DFT results

* CMnN2 in Pnma: HSE06 calculated energy band gap 3.96 eV [experiment: CMnN2 (R-3m): band gap = 3.4 eV (powder, 295 K, N K-edge X-ray emission and absorption)]
* BaO3Si in Pnma: r2SCAN+rVV10 bulk modulus K 59 GPa